Calculations on TlInThF6 (P-6) with the Wannier-Mott model (on r²SCAN's masses and permittivity) yield a binding energy of the exciton by the Wannier-Mott model of 0.539 eV and a radius of the exciton by the Wannier-Mott model of 4.1 Å.
With r²SCAN+rVV10, we obtain for BaNSb (Pnma, orthorhombic) a magnetic moment of 0.00 μB/atom.
Calculations on Cs2GeBr6 (Fm-3m) with HSE06 yield a calculated band gap of 1.80 eV.
Calculations on K2Pb(CO3)2 (R-3m) with r2SCAN yield a volume of 15.1 Å³/atom.
Calculations on cubic lanthanum oxyfluoride (F-43m, cubic) with r2SCAN yield a formation energy of -4.11 eV/atom. Measurements on LaOF (R-3m) find a formation enthalpy of -1211 kJ/mol (powder, 298 K, oxide melt drop solution calorimetry).
Calculations on Ca2ClO3Ru (Pc, monoclinic) with r²SCAN+rVV10 yield a magnetic moment of 0.00 μB/atom.
Calculations on molybdenum trichloride (Pm-3m, cubic) with r²SCAN+rVV10 yield a density of 2.94 g/cm³, an energy above competing phases of 281 meV/atom and a cohesive energy of 3.47 eV/atom. As measured, MoCl3 (α, C2/m) has a density of 3.74 g/cm³.
Calculations on lead bismuth oxyiodide (I4mm, tetragonal) with r²SCAN+rVV10 yield a magnetic moment of 0.00 μB/atom.
Calculations on BCaH5 (Pmn21, orthorhombic) with r2SCAN yield a formation energy of -0.44 eV/atom.
Calculations on LuHfTaO6 (Pc) with r2SCAN yield a formation energy of -3.58 eV/atom.
Calculations on manganese titanium oxide (MnTiO4) (Pmmm, orthorhombic) with r²SCAN+U yield a shear modulus of 122 GPa and a Young's modulus of 313 GPa.
With r²SCAN+rVV10, we obtain for Cs6InAs3 (P21/m) a density of 4.84 g/cm³ and a cohesive energy of 2.26 eV/atom.
With PBE, we obtain for LiScPd2 (Fm-3m) a magnetic moment of 0.00 μB/atom.
Calculations on neodymium iron oxide (Nd3FeO6) (Cmc21, orthorhombic) with r²SCAN+U yield a density of 6.46 g/cm³ and an energy above competing phases of 8 meV/atom.
Calculations on VCrReMn intermetallic (P4/nmm, tetragonal) (spin polarization neglected) with r2SCAN yield a bulk modulus of 289 GPa.
Calculations on B4NbS2Ta3 (P3m1, trigonal) with r²SCAN+rVV10 yield a magnetic moment of 0.00 μB/atom.
With HSE06, we obtain for sodium calcium scandium fluoride (NaCaScF6) (P-6, hexagonal) a calculated band gap of 8.78 eV.
With r²SCAN+U, we obtain for Li2NiMn3O8 (R-3m) a formation energy of -1.95 eV/atom.
With PBE, we obtain for Cs2PdAs2 (Cmcm) a calculated least direct gap of 1.06 eV.
With r2SCAN, we obtain for CuAu2RhO4 (P2/m) a volume of 12.3 Å³/atom.
Calculations on lithium triborate (P21, monoclinic) with PBE yield a density of 2.95 g/cm³, an energy above competing phases of 95 meV/atom and a cohesive energy of 6.32 eV/atom. As measured, LiB3O5 (Pna21) has a density of 2.478 g/cm³ (single crystal).
With r²SCAN+U, we obtain for FeAsO4 (P-421m) a density of 5.52 g/cm³ and an energy above competing phases of 48 meV/atom. In the lab, FeAsO4 (monoclinic, P21/c) shows a density of 4.32 g/cm³ (single crystal, specific gravity).
Calculations on Sc3OsAl5 (P-62m) with r2SCAN yield a shear modulus of 63 GPa and a Young's modulus of 156 GPa.
With r2SCAN, we obtain for As6La7Sb3 (Fm-3m, cubic) a shear modulus of 38 GPa and a Young's modulus of 96 GPa.
With r²SCAN+U+rVV10, we obtain for AsCrF8 (C2/c, monoclinic) a density of 2.98 g/cm³ and an energy above competing phases of 42 meV/atom.
Calculations on Ra7SrO8 (P4/mmm) with r²SCAN+rVV10 yield a calculated least direct gap of 2.13 eV.
With r2SCAN, we obtain for gadolinium zinc titanium oxide (Gd2ZnTiO6) (P21/c, monoclinic) a magnetic moment of 0.00 μB/atom.
Calculations on Cr3K2O8Sb (P21/c, monoclinic) with r²SCAN+U yield a largest atomic moment of 2.45 μB, a magnetisation of 0.00 T and a lead of parallel spins over the best other order of -5 meV per magnetic atom.
Calculations on Hf3Ni2PtAl3 (P-62m) with r2SCAN yield a magnetic moment of 0.00 μB/atom.
Calculations on B2Cu2S3 (C2/m, monoclinic) with PBE yield a density of 4.00 g/cm³, an energy above competing phases of 60 meV/atom and a cohesive energy of 4.35 eV/atom.
With r²SCAN+rVV10, we obtain for Fe3GeTe2V (P63/mmc, hexagonal) a density of 7.41 g/cm³, an energy above competing phases of 147 meV/atom, a cohesive energy of 4.25 eV/atom and a states at Fermi level of 0.41 per eV per atom.
Calculations on tungsten rhenium carbide (W4Re2C5) (R-3m, rhombohedral) with r2SCAN yield a density of 16.50 g/cm³, an energy above competing phases of 49 meV/atom, a cohesive energy of 7.83 eV/atom and a states at Fermi level of 0.22 per eV per atom.